NiS in Fm-3m, +0.5% biaxial strain in the (001) plane
functional: BLYP
V/N: 14 Å³ per atom
measured: unstrained NiS (R3m): volume 13.96 Å³/atom (diffraction)

alpha-cristobalite SiO2 in P41212, at 4 GPa
functional: HSE06@PBE
calculated electronic band gap: 7.8 eV
measured: SiO2 (phase not stated) at ambient pressure: band gap 9.0 eV (indirect)